Computed values

MACE-MPA-0 (machine-learned potential) run on δ-MoN (P63mc) finished: atomic volume = 9.9 Å³/atom [expt.: volume 10.01 Å³/atom (diffraction)]
r²SCAN run on BaGaGeH (P3m1), +1.5% biaxial strain in the (11-20) plane finished: atomic volume = 21.9 Å³/atom
PBE+U run on Y2Mn2O7 (Fd-3m) finished: atomic volume = 11.4 Å³/atom [expt.: volume 11.03 Å³/atom (diffraction)]
SevenNet-l3i5 (machine-learned potential) run on Sn2Zn3O5 (Imm2) finished: atomic volume = 15.0 Å³/atom
PET-OMat-S+D3(BJ) (machine-learned potential) run on CdHgAsBr (R3m), -2.4% uniaxial strain along [0001] finished: atomic volume = 31.0 Å³/atom
GGA-PBEsol run on BaNCSCl (P21/m), -1.5% uniaxial strain along [010] finished: atomic volume = 22.1 Å³/atom [expt.: unstrained BaNCSCl (P21/m): volume 23.32 Å³/atom (diffraction)]
PET-OMat-S+D3(BJ) (machine-learned potential) run on AuCuAl2O4 (P-6m2), P = 9 GPa finished: atomic volume = 10.1 Å³/atom
GGA-PBEsol run on InBTeF4 (F-43m) finished: atomic volume = 15.4 Å³/atom
GGA-PBE run on TiWMoC2 (R3m) finished: atomic volume = 11.7 Å³/atom
GGA-PBE run on GaBAsSb (P3m1) finished: atomic volume = 21.2 Å³/atom
GGA-PBEsol run on La3InB (Pm-3m) finished: atomic volume = 29.2 Å³/atom
EAM (force field) run on CoFe (P-6m2) finished: atomic volume = 11.3 Å³/atom [expt.: CoFe (Pm-3m): volume 11.66 Å³/atom (diffraction)]